Computed values

Compound  Symmetry  System  Theory  Remark  Result  experiment
CdZnS2  R3m  -  PBE+D4  -  calculated lowest direct bandgap 1.312 eV  -
PtTe2  -  sheet  DFT-PBEsol  -  average two-dimensional elastic modulus E_2D 62.63 N/m  -
SnSi4Ge5  Cm  -0.75% uniaxial strain along [010]  GFN1-xTB (tight binding)  -  calculated VBM–CBM gap 0.31 eV  -
LiNiAl₂  Fm-3m, No. 225  at 8 GPa  WC  -  V/N 11.8 Å3/atom  -
Co2CO  P-6m2  on the lattice of Cr2CO  DFT-PBE  -  mean density of states in a window of roughly ±0.2 eV centred on E_F 0.939 states/eV per atom; average Fermi velocity 1.783 10⁵ m/s; spin polarisation near the Fermi level -83.99 %; largest local spin magnetic moment μ_spin 0.997 μ_B  -
MoTe₂  -  free-standing 2D crystal  DFT-PBE  -  calculated VBM–CBM gap 0.00 eV  -
AlGaN2  P4/mmm  -  SevenNet-l3i5 (machine-learned potential)  -  heat of formation -0.60 eV atom⁻¹  -
Zr₃Ge₃N₈  Imm2, No. 44  -  DFT-PBEsol  doubtful  c-axis length 9.101 Å  -
InGaAl₂O₆  R3, No. 146  -1% uniaxial strain parallel to [0001]  r2SCAN+D3(BJ)  -  V/N 9.6 Å3/atom  -
Sn  Cmmm  -  MACE-MPA-0 (machine-learned potential)  -  V/N 29.2 Å3/atom  Sn (I41/amd): volume = 27.06 Å³/atom (298 K, diffraction)
Hf4ZrN5  R-3m  at 6 GPa  DFT-PBE  -  mean density of states in a window of roughly ±0.2 eV centred on E_F 0.296 states/eV per atom  -
Heusler Co2MnSi  Fm-3m  on the lattice of Co2MnGa  DFT-r2SCAN  -  magnetic moment 1.25 Bohr magnetons per atom  unstrained Co2MnSi (L2_1 Heusler, Fm-3m): saturation moment per atom = 1.25 μB
NbNO  I41md  -1% uniaxial strain along [110]  WC  -  E_strained − E_unstrained 0.713 meV/atom; uniaxial stress (tension positive) -1.730 GPa  -
Zr₂SeTe₃  P3m1, No. 156  +2.4% uniaxial strain parallel to [1-100]  r2SCAN+SOC  -  mean density of states in a window of roughly ±0.4 eV centred on E_F 0.282 states/eV per atom  -
TiVGe2  Pmmm  -  DFT-PBEsol  -  V/N 14.7 Å3/atom  -
K₂PdF₄  I4/mmm, No. 139  -  MACE-MPA-0 (machine-learned potential)  -  G_VRH 15.53 GPa; Young's modulus E in the Hill approximation 41.26 GPa; elastic modulus C11 69.76 GPa; elastic modulus C12 22.61 GPa; elastic modulus C13 26.35 GPa; elastic modulus C33 69.94 GPa  -
Sc₂Te₃  C2/c, No. 15  +3% equibiaxial strain in (001), other strain components zero  DFT-PBEsol  without LO-TO splitting  maximum zone-center phonon frequency (no LO-TO splitting) 211 1/cm  -
AsSbSe₃  Pnma, No. 62  -  PBEsol+D3(BJ)-ATM  doubtful: it includes the strain energy of another functional's geometry  heat of formation -0.16 eV atom⁻¹  -
CuZn2O3  I-4m2  -  r2SCAN+rVV10  -  magnetic moment 0.17 Bohr magnetons per atom  -
Zn₂Hg₂SeTe₃  Pm, No. 6  -  Stillinger-Weber (force field)  -  V/N 29.5 Å3/atom  -
InAuNiSn  P3m1, No. 156  -  PET-OMat-S (machine-learned potential)  -  elastic modulus C44 38.57 GPa; ν_H 0.349; polycrystalline longitudinal sound velocity 3.511 km s⁻¹; isotropic aggregate V_S 1.692 km s⁻¹; Debye temperature (elastic) 208.0 K  -
MgZnSSe  Pmm2, No. 25  -  PET-OMat-S (machine-learned potential)  -  heat of formation -1.03 eV atom⁻¹  -
AlB₂P₂As  P3m1, No. 156  -  MACE-MPA-0 (machine-learned potential)  doubtful: it relaxed to a cell whose proportions differ from the given one's by over 8%  V/N 14.6 Å3/atom  -
Sn3GeSe4  I4/mmm  -  DFT-r2SCAN  doubtful: the cells may differ in a second way, such as a distortion that only some of them made, so their differences needn't come from the stated change  ΔE relative to the P4/mmm configuration -1.234 meV/atom  -